Simulation summary

Q: What does MS-B86bl give for KAuI2 (C2/m)?
A: The atomic volume is 62.6 Å3/atom.

Q: What does DFT-r2SCAN give for Mo4ZnInC2 (P-6m2)?
A: The atomic volume is 13.9 Å3/atom.

Task: estimate the PET-OMat-S (machine-learned potential) result for ZrNi2Ag3 (P6/mmm).
Answer: Hill-averaged shear modulus G_H 43.73 GPa, Hill-averaged Young's modulus 117.0 GPa, stiffness matrix element C11 183.0 GPa, stiffness matrix element C12 107.9 GPa, stiffness matrix element C13 78.75 GPa and stiffness matrix element C33 189.5 GPa

Experiment gives V3Si (Pm-3n) a resistivity of 70 μΩ cm (295 K, approximate value).
Task: estimate the DFT-r2SCAN result for V3Si (P4/mmm).
Answer: room-temperature resistivity 39.4 μΩ-cm

Task: estimate the LC-ωPBE result for Al6P3AsSb2 (P3m1) (-0.5% uniaxial strain along [0001]).
Answer: calculated minimum direct energy gap 5.356 eV

Q: What does DFT-r2SCAN give for Mo3Mn3Ir3SiGe2 (Imm2) (remark: doubtful)?
A: The atomic volume is 13.8 Å3/atom.

Q: What does DFT-PBEsol give for KAlSe2 (R-3m)?
A: The static dielectric constant κ is 12.0.

Task: estimate the DFT-r2SCAN result for LaRu2Ga3 (P6/mmm).
Answer: room-temperature resistivity 52.0 μΩ-cm

Q: What does BEEF-vdW give for Y2GeS (I-42d)?
A: The calculated energy gap is 0.37 eV.

Task: estimate the DFT-r2SCAN result for Y5RuAl4 (P4/mmm).
Answer: density of states N(E) averaged over approximately E_F ± 0.2 eV 0.323 states/eV per atom

Task: estimate the vdW-DF2 result for BaGeTeO6 (P-6c2).
Answer: atomic volume 15.8 Å3/atom

Q: What does r2SCAN+D3(BJ) give for HfZrTiTe3S3 (P1)?
A: The density of states N(E) averaged over approximately E_F ± 0.4 eV is 0.214 states/eV per atom, the highest Γ-point phonon frequency of the simulation cell is 314.6 cm⁻¹ and the mixing energy relative to HfZrTiS6 and HfZrTiTe6 in the P312 structure is 15.66 meV/atom.

Task: estimate the DFT-r2SCAN result for Pb4Bi2O (I4/mmm).
Answer: formation energy per atom -0.26 eV per atom

Task: estimate the mBEEF result for Cs2Sr2PBi (P4mm) (+3% biaxial strain in the (100) plane).
Answer: calculated minimum direct energy gap 1.260 eV

Task: estimate the DD-r2SCANH result for Hg2Zn3CdSe6 (P1).
Answer: calculated energy gap 1.36 eV

Task: estimate the optB86b-vdW result for RuCu (P4/nmm).
Answer: atomic volume 12.8 Å3/atom

Q: What does DFT-PBEsol give for BaGeP2 (I-42d) (remark: without LO-TO splitting)?
A: The maximum zone-center phonon frequency (no LO-TO splitting) is 370 cm⁻¹.

Task: estimate the DFT (LDA) result for BaSrGeSe4 (Pm).
Answer: atomic volume 27.9 Å3/atom

Q: What does HSE12s give for Ag2Cu5Al (I4/mmm)?
A: The calculated energy gap is 0.00 eV.

Task: estimate the HSE12 result for ordered Na0.5Li0.5VS2 (P-3m1).
Answer: calculated energy gap 0.98 eV

Task: estimate the DFT-HSE06 result for Hf2VC2 (R-3m).
Answer: calculated energy gap 0.00 eV

Task: estimate the DFT-r2SCAN result for TaPd (P4/nmm) (-1.5% biaxial strain in the (001) plane).
Answer: density of states N(E) averaged over approximately E_F ± 0.2 eV 0.501 states/eV per atom, E_strained − E_unstrained 7.045 meV/atom and mean in-plane stress σ_∥ (positive = tensile) -4.421 GPa

Task: estimate the MACE-MPA-0 (machine-learned potential) result for BaSrHgSb2 (Cmc21).
Answer: formation energy per atom -0.82 eV per atom

Task: estimate the B3LYP result for chalcopyrite AgInS2 (I-42d).
Answer: minimum optical phonon frequency ω_min at the Γ point (imaginary modes negative) 41.86 cm⁻¹